Computed values

SevenNet-0 (machine-learned potential) run on cubic K2SnCl6 finished: formation enthalpy = -1.55 eV/atom; vs measured: formation enthalpy -1518 kJ/mol (single crystal, 298 K)
PBE+U run on EuZrF6 (Cmme, no. 67) finished: formation enthalpy = -4.16 eV/atom
GGA-PBE run on YTaO4 (P-4m2, no. 115) finished: formation enthalpy = -3.03 eV/atom; vs measured: YTaO4 (M' monoclinic, P2/c): formation enthalpy -2067 kJ/mol (powder, 298 K, oxide melt solution calorimetry with literature oxide enthalpies)
SevenNet-l3i5 (machine-learned potential) run on PbSO3 (P21/m) finished: formation enthalpy = -1.30 eV/atom; vs measured: PbSO3 (phase not stated): formation enthalpy -669.9 kJ/mol, or -1.389 eV/atom (298 K)
r²SCAN run on ZrGeO4 (P4/nbm, no. 125) finished: formation enthalpy = -2.80 eV/atom
GGA-PBEsol run on Mg2GeSiO6 (R3, no. 146), R3 order with 12% unlike pairs (remark: doubtful: it includes the strain energy of another functional's geometry) finished: formation enthalpy = -2.40 eV/atom
LDA run on InGaAl2O6 (R3, no. 146), R3 order with 62% unlike pairs (remark: doubtful: it includes the strain energy of another functional's geometry) finished: formation enthalpy = -2.67 eV/atom
LDA run on Pb2ZrNbO6 (P4/mmm, no. 123) (remark: doubtful: it includes the strain energy of another functional's geometry) finished: formation enthalpy = -2.50 eV/atom
r²SCAN run on CoCu (P-6m2) (remark: doubtful: it includes the strain energy of another functional's geometry) finished: formation enthalpy = 0.12 eV/atom
GGA-PBE run on Cr2WVN4 (P3m1, no. 156) (remark: doubtful: it includes the strain energy of another functional's geometry) finished: formation enthalpy = -0.58 eV/atom
MS2 run on Ga2InAlSb4 (P3m1, no. 156) (remark: doubtful: it includes the strain energy of another functional's geometry) finished: formation enthalpy = -0.12 eV/atom
SevenNet-0 (machine-learned potential) run on HfSiN2O (Cm) finished: formation enthalpy = -1.84 eV/atom
SevenNet-0+D3(BJ) (machine-learned potential) run on HgO (F-43m) finished: formation enthalpy = -0.27 eV/atom; vs measured: HgO (Pnma): formation enthalpy -90.79 kJ/mol (298 K)
r²SCAN run on LaScAl2O6 (P-3m1) finished: formation enthalpy = -3.36 eV/atom
MACE-MPA-0 (machine-learned potential) run on Th2AsO2I (P4mm) finished: formation enthalpy = -2.59 eV/atom
GGA-PBEsol run on SbMoN (P4/nmm, no. 129) finished: formation enthalpy = 0.38 eV/atom